{"formula": "GaN", "case": "sheared by +3% between the [0001] and [1-100] axes", "xc": "DFT-PBEsol", "strain energy [meV per atom]": 2.939, "shear stress component [GPa]": 2.762}
{"formula": "CuSiSr", "sg": "I4_1md", "xc": "AM05", "electronic density of states near the Fermi level (within about 0.2 eV) [states/eV per atom]": 0.485}
{"formula": "SSi", "sg": "Cmc2_1", "xc": "DFT (LDA)", "theoretical band-gap energy [eV]": 0.00}
{"formula": "AlAuCs2H6", "sg": "Cm", "xc": "DFT-r2SCAN", "mean atomic volume [Å³ per atom]": 20.9}
{"formula": "O4ScW", "sg": "Cmmm", "xc": "TM", "electronic density of states near the Fermi level (within about 0.2 eV) [states/eV per atom]": 0.326}
{"formula": "Al2PSb", "sg": "I-42d", "xc": "r2SCAN+rVV10", "remark": "doubtful: it includes the strain energy of another functional's geometry", "formation enthalpy [eV atom⁻¹]": -0.44}
{"formula": "GaNSr", "sg": "P4/nmm", "case": "uniaxial [100] strain of -2%", "xc": "DFT-PBEsol", "mean atomic volume [Å³ per atom]": 18.0}
{"formula": "CdMg4Se5", "sg": "R3m", "xc": "PET-MAD-S 1.6 (machine-learned potential)", "formation enthalpy [eV atom⁻¹]": -1.33}
{"formula": "MgPbSn2Te4", "sg": "P2/m", "xc": "DFT-HSE06", "remark": "doubtful: the gap is so narrow that the bands may be inverted", "electron effective mass [m0]": 0.20}
{"formula": "Y3Hg2Ga", "sg": "P4/mmm", "xc": "PET-OMat-S (machine-learned potential)", "remark": "without LO-TO splitting", "maximum zone-center phonon frequency (no LO-TO splitting) [cm-1]": 146}
{"formula": "HfSe2Te2Zr", "sg": "P2/m", "xc": "r2SCAN+rVV10", "remark": "without LO-TO splitting", "maximum zone-center phonon frequency (no LO-TO splitting) [cm-1]": 229}
{"formula": "B1 FNa", "xc": "DFT-PBEsol", "remark": "doubtful; without LO-TO splitting", "maximum zone-center phonon frequency (no LO-TO splitting) [cm-1]": 250, "expt.": "highest zone-centre phonon = 250.5 cm⁻¹"}
{"formula": "MoRuV2", "sg": "P4/mmm", "xc": "DFT-HSE06", "electronic density of states near the Fermi level (within about 0.2 eV) [states/eV per atom]": 0.314, "Fermi-surface average of v_F [10⁵ m/s]": 5.351}
{"formula": "Al3As5GaTl", "sg": "Imm2", "xc": "DFT-PBEsol", "aggregate shear-wave velocity V_S [km/s]": 2.640, "elastic Debye temperature θ_D [K]": 303.0}
{"formula": "Ta2MoSe4Te2", "sg": "P3m1", "case": "-3.6% uniaxial strain along [11-20], other dimensions held", "xc": "HISS", "theoretical band-gap energy [eV]": 0.00}
{"formula": "alpha-Ti", "sg": "P6_3/mmc", "case": "uniaxial [11-20] strain of +1%", "xc": "DFT-PBEsol", "remark": "without LO-TO splitting", "maximum zone-center phonon frequency (no LO-TO splitting) [cm-1]": 195}
{"formula": "BeCd3SeTe3", "sg": "Amm2", "xc": "DFT-PBEsol", "remark": "doubtful", "⟨ε_∞⟩": 8.313, "n_∞ (orientational average)": 2.883}
{"formula": "As2Sr3", "sg": "P-3m1", "xc": "GLLB-SC", "hole eff. mass (directional harmonic avg.) [m0]": 0.409}
{"formula": "AgGaO8Se2", "sg": "C2/m", "case": "(001)-plane biaxial strain: -1%", "xc": "DFT-r2SCAN", "lowest zone-center optical phonon frequency (negative if imaginary) [cm-1]": 48.36, "⟨ε_∞⟩": 3.306, "n_∞ (orientational average)": 1.818}
{"formula": "La2MgY", "sg": "P4mm", "case": "(001) in-plane biaxial strain of +1.6%, no out-of-plane cell relaxation", "xc": "DFT-r2SCAN", "average nearest-neighbor distance [angstrom]": 3.452, "d_min(Y–first shell) [angstrom]": 3.312, "longest Y–X distance (X = first-shell neighbor) [angstrom]": 3.839}
{"formula": "LiCl", "sg": "F-43m", "xc": "DFT-HSE06", "theoretical band-gap energy [eV]": 7.38, "expt.": "LiCl (rock salt, Fm-3m): band gap = 9.4 eV (mostly low-temperature values)"}
{"formula": "NbCoPb", "sg": "F-43m", "xc": "DFT-PBEsol", "remark": "without LO-TO splitting", "maximum zone-center phonon frequency (no LO-TO splitting) [cm-1]": 243}
{"formula": "BaPtZn", "sg": "P6_3/mmc", "case": "uniaxial [11-20] strain of +2%", "xc": "DFT-r2SCAN", "remark": "without LO-TO splitting", "maximum zone-center phonon frequency (no LO-TO splitting) [cm-1]": 169}
{"formula": "InS2Sb", "sg": "P4/mmm", "xc": "DFT-r2SCAN", "mean atomic volume [Å³ per atom]": 23.2}
{"formula": "fluorite-type CoSi2", "sg": "Fm-3m", "case": "+2% biaxial strain in the (111) plane", "xc": "r2SCAN+rVV10", "theoretical band-gap energy [eV]": 0.00}
{"formula": "LaO2Y", "sg": "R-3m", "xc": "DFT (LDA)", "mean atomic volume [Å³ per atom]": 20.0}
{"formula": "SiSn", "sg": "P-6m2", "case": "at a pressure of 2 GPa", "xc": "DFT-HSE06", "theoretical minimum vertical band gap [eV]": 0.764}
{"formula": "InMgPt2", "sg": "I4/mmm", "case": "(001)-plane biaxial strain: +1.5%", "xc": "DFT (LDA)", "electronic density of states near the Fermi level (within about 0.2 eV) [states/eV per atom]": 0.311, "Fermi-surface average of v_F [10⁵ m/s]": 8.296, "strain energy [meV per atom]": 4.769, "mean in-plane stress (negative in compression) [GPa]": 2.979}
{"formula": "As2NaNiV", "sg": "I-4m2", "xc": "MACE-MPA-0 (machine-learned potential)", "G_H [GPa]": 13.34, "Young's modulus E in the Hill approximation [GPa]": 35.24, "second-order elastic constant C11 [GPa]": 78.79, "second-order elastic constant C12 [GPa]": 37.78, "second-order elastic constant C13 [GPa]": 22.44, "second-order elastic constant C33 [GPa]": 27.33}
{"formula": "hexagonal TeZn", "sg": "P6_3mc", "case": "uniaxial [0001] strain of +3%", "xc": "bond-order (force field)", "strain energy [meV per atom]": 5.230, "uniaxial stress (tension positive) [GPa]": 1.993}
{"formula": "CdMg3O4", "sg": "Imm2", "xc": "MACE-MPA-0 (machine-learned potential)", "lowest zone-center optical phonon frequency (negative if imaginary) [cm-1]": 114.1}
{"formula": "BaMnP", "sg": "P4/nmm", "xc": "optB88-vdW", "net magnetic moment μ [μB/atom]": 0.51}